Computed values

Crystal	Symmetry	Functional	Volume per atom [Å³ per atom]	experiment
D023 ZrAl3	I4/mmm	revPBE	18	volume 17.28 Å³/atom (diffraction)
A15 niobium-three-tin	#223	vdW-DF2	20	volume 18.64 Å³/atom (diffraction)
L21 GaHfNi2	-	DFT-LDA	13	volume 13.81 Å³/atom (diffraction)
TbVO4	I41/amd	DFT (PBE)	14	volume 13.44 Å³/atom (diffraction)
B11 AuTi	-	HSE06 hybrid DFT	17	AuTi (Pm-3m): volume 17.23 Å³/atom (diffraction)
GdScO3	Pnma	DFT (PBE)	13	volume 12.47 Å³/atom (diffraction)
tetragonal Au2Er	#139	vdW-DF3-opt2	20	volume 19.94 Å³/atom (diffraction)
Ni3Ti-type Pd3Zr	-	LAK	17	volume 15.74 Å³/atom (diffraction)